At the r2SCAN+U level, Cu5O4 in C2/m, #12 shows a bulk modulus B of 134 GPa.

According to DFT (r2SCAN), CrB-type GaSc has a bulk modulus B of 83 GPa.

At the DFT (r2SCAN) level, Ni8Nb16C3 in R-3m, #166 shows a bulk modulus B of 208 GPa.

According to r2SCAN+U+rVV10, CaCu3O4 in Cmmm has a bulk modulus B of 116 GPa.

At the DFT (r2SCAN) level, TaCo2Ge in P63/mmc, #194 shows a bulk modulus B of 209 GPa.

According to DFT (PBEsol), In2CuNiCo2Ti2 in P4/nmm, #129 has a bulk modulus B of 160 GPa.

According to DFT (PBEsol), CuPd2Co2V3 in P4/mmm, #123 has a bulk modulus B of 224 GPa.

According to r2SCAN+rVV10, Co2Te3 in C2/m, #12 has a bulk modulus B of 59 GPa.

At the DFT (r2SCAN) level, CuSe in P-3m1 shows a bulk modulus B of 74 GPa.

At the DFT (r2SCAN) level, MgFeGe in P4/nmm shows a bulk modulus B of 87 GPa.

According to DFT (r2SCAN), TaHf2C2N in Immm, #71 has a bulk modulus B of 286 GPa.

At the r2SCAN+U level, La2NiMnO6 (lanthanum nickel manganese oxide) in C2, #5 shows a bulk modulus B of 174 GPa.

At the r2SCAN+rVV10 level, Bi2Cd2Mn3In2Ga2Te8 in Pmm2 shows a bulk modulus B of 35 GPa.

At the r2SCAN+U level, Mn4Se3O12Te in Pm, #6 shows a bulk modulus B of 86 GPa.

At the DFT (r2SCAN) level, MnTi4 in R-3c, #167 shows a bulk modulus B of 98 GPa.

According to r2SCAN+rVV10, AgGeIO6 in P312, #149 has a bulk modulus B of 97 GPa.

At the DFT (r2SCAN) level, LiPbNdIrO6 in P21 shows a bulk modulus B of 97 GPa.

At the DFT (r2SCAN) level, LiNbO3-type ScFeO3 in R3c, #161 shows a bulk modulus B of 191 GPa.

At the DFT (r2SCAN) level, Al4IrRe in Cmmm, #65 shows a bulk modulus B of 196 GPa.

According to r2SCAN+rVV10, Zn3Mn4Ba3As4Te4 in I-4m2, #119 has a bulk modulus B of 50 GPa.

At the DFT (PBEsol) level, BiCrVTi5 in Pmm2, #25 shows a bulk modulus B of 123 GPa.

At the DFT (r2SCAN) level, TiHfLa3LiO9 in Pc, #7 shows a bulk modulus B of 122 GPa.

According to DFT (r2SCAN), BN2 in Pa-3, #205 has a bulk modulus B of 324 GPa.

According to DFT (r2SCAN), AlF3 in Cmcm has a bulk modulus B of 50 GPa. When AlF3 (R-3c) is measured, the bulk modulus is 53.06 GPa (powder, 295 K, diamond-anvil X-ray diffraction).